Simulation summary

With r2SCAN meta-GGA, we obtain for triclinic BiNbO4 in P-1 an a-axis lattice constant of 5.549 Å, a lattice constant b of 7.655 Å, a unit-cell parameter c of 7.940 Å, a theoretical density of 7.384 g/cc, an average nearest-neighbor distance of 1.979 Å and a distance from oxygen to the closest atom in its first coordination shell of 1.845 Å. Experimentally, it has a = 7.61, b = 5.536, c = 7.919 Å (powder X-ray diffraction, on the paper's own axes). Experimentally, BiNbO4 (phase not stated) has a density of 7.297 g/cm³ (from XRD lattice parameters). Calculations on monoclinic RuFeP2 in P2_1/m with GGA-PBEsol yield an a-axis lattice constant of 5.313 Å, a lattice constant b of 3.049 Å, a unit-cell parameter c of 5.954 Å, a theoretical density of 7.537 g/cc, an average nearest-neighbor distance of 2.261 Å and a conventional unit cell angle β of 91.12 deg. With r2SCAN+D3(BJ), we obtain for monoclinic Sb2Te3 in P2_1/m (remark: doubtful: two programs disagree under rev-vdW-DF2) an a-axis lattice constant of 8.788 Å. With r2SCAN meta-GGA, we obtain for orthorhombic Mg2Pt4B in Cmmm (-1% biaxial strain in the (001) plane) an a-axis lattice constant of 4.129 Å, a lattice constant b of 11.78 Å, a unit-cell parameter c of 4.239 Å, a theoretical density of 13.53 g/cc, an average nearest-neighbor distance of 2.280 Å and a distance from platinum to the closest atom in its first coordination shell of 2.065 Å. Calculations on orthorhombic Pu in Fddd with r2SCAN meta-GGA (remark: doubtful) yield an a-axis lattice constant of 3.614 Å and a unit-cell parameter c of 6.862 Å. Calculations on monoclinic ordered SnS0.25Se0.75 in C2/m (-0.8% uniaxial strain along [001]) with r2SCAN meta-GGA yield an a-axis lattice constant of 14.02 Å, a lattice constant b of 4.230 Å, a unit-cell parameter c of 7.246 Å, a theoretical density of 5.832 g/cc, an average nearest-neighbor distance of 2.952 Å and a distance from tin to the closest atom in its first coordination shell of 2.929 Å. With r2SCAN meta-GGA, we obtain for hexagonal ScHfZr6 in P-6m2 an a-axis lattice constant of 6.493 Å, a unit-cell parameter c of 5.120 Å, a theoretical density of 6.847 g/cc and an average nearest-neighbor distance of 3.169 Å. With r2SCAN meta-GGA, we obtain for trigonal Ta2WMoN4 in P3m1 (at 4 GPa) an a-axis lattice constant of 2.873 Å, a unit-cell parameter c of 11.58 Å, a theoretical density of 13.99 g/cc, an average nearest-neighbor distance of 2.172 Å, a distance from molybdenum to the closest atom in its first coordination shell of 2.185 Å and a largest Mo–ligand distance in the first coordination shell of 2.268 Å.